Computed values

1. Cs3Te2Se2(110) (No. 2), t_film = 4.4 Å: GGA-PBEsol average nearest-neighbour interatomic distance 2.968 Å, z_max − z_min of the slab's atomic positions 2.249 Å, minimum atomic pair distance r_min 2.345 Å
2. Mg2Cd3Se2Te3 (Imm2), (010) surface, 4.5 Å film: GGA-PBEsol electron affinity (EA) 3.70 eV
3. CoNiAl6 (No. 187): revTPSS density of states within about 0.4 eV of the Fermi energy 0.336 states/eV per atom
4. CoNi3Al4 (No. 47), Zn(Al) (next to 4 Co and 4 Ni), site fraction 1/16: HSE density of states within about 0.4 eV of the Fermi energy 0.312 states/eV per atom
5. SrGeOSe2(100) (No. 19), t_film = 9.3 Å: HSE calculated bandgap energy 2.84 eV; vs lab value: bulk SrGeOSe2 (orthorhombic, P212121): band gap = 3.16 eV
6. M-type GdTaO4 (C2/c): HSEsol total magnetic moment per atom 1.17 μB/atom; vs lab value: saturation moment per atom = 1.147 μB (powder, saturating magnetisation at 2 K and 9 T)
7. Cu2CdIn2Se5(010) (No. 8), t_film = 6.2 Å: r²SCAN surface energy per unit area 0.49 J/m2
8. VCo4Ga3(100) (No. 139), t_film = 6.0 Å: GGA-PBEsol total magnetic moment per atom 0.00 μB/atom
9. NbPd5Ag2 (No. 139), Pt(Pd) (next to 4 Ag, 2 Nb and 6 Pd), site fraction 1/20: HSE (remark: doubtful: it includes the strain energy of another functional's geometry) ΔE_sub -0.17 eV
10. CePtSi (I41md): HSE density of states within about 0.2 eV of the Fermi energy 0.818 states/eV per atom
11. MnNi3Se4 (No. 215): r²SCAN density of states within about 0.4 eV of the Fermi energy 0.629 states/eV per atom
12. SrRh2Sn2 (No. 129): GGA-PBEsol wavenumber of the lowest-lying optical phonon at the Brillouin zone centre (negative if imaginary) 48.13 cm-1
13. SiO2 (No. 122), Pb(Si), site fraction 1/16: GGA-PBEsol (remark: doubtful) calculated largest energy gap near the Fermi level 3.060 eV; vs lab value: undoped SiO2 (quartz, P3121): band gap = 9.0 eV (approximate)
14. Sc8Se (No. 189): vdW-DF3-opt2 density of states within about 0.4 eV of the Fermi energy 1.223 states/eV per atom
15. antiperovskite Sr3SnO, Ge(Sn), site fraction 1/7: PET-OMat-S (machine-learned potential) ΔE_sub 0.58 eV
16. MgCd4S5 (No. 119): r²SCAN calculated largest energy gap near the Fermi level 1.889 eV, calculated E_LUMO − E_HOMO 1.889 eV
17. Ba2Bi (I4/mmm), Pb substituting for Bi, 1 in 10: r²SCAN+SOC (remark: doubtful: it includes the strain energy of another functional's geometry) ΔE_sub 0.78 eV
18. alpha-Sr2VO4 (I4/mmm): WC density of states within about 0.4 eV of the Fermi energy 0.285 states/eV per atom, spin polarization P close to the Fermi level 77.19 %, max. atomic spin moment ms 0.782 μB
19. Ag2Te3(001) (No. 71), t_film = 14.9 Å: HISS (remark: doubtful: it includes the strain energy of another functional's geometry) surface energy per unit area 0.27 J/m2
20. TaNbSn(100) (No. 107), t_film = 8.8 Å: LDA density of states within about 0.2 eV of the Fermi energy 0.697 states/eV per atom
21. Zn4SSe2Te(11-20) (No. 160), t_film = 6.0 Å: vdW-DF3-opt2 valence band maximum below the vacuum level 5.78 eV
22. BaBr2F8 (No. 82), neutral V(Br), cell size N_atoms = 44: r²SCAN average outward relaxation of the first-neighbor shell around the defect -0.145 Å, max. displacement of host atoms 1.372 Å
23. MgCd3Zn2O6 (Cm), neutral Cd-on-Zn antisite (site 1 of 2), 24-atom cell, from the pure elements: HSE (remark: doubtful: it includes the strain energy of another functional's geometry) ΔEf 1.30 eV
24. B2PSb (No. 160), Ge(P) (site 2 of 2), site fraction 1/18: r²SCAN+SOC (remark: doubtful: it includes the strain energy of another functional's geometry) ΔE_sub 0.72 eV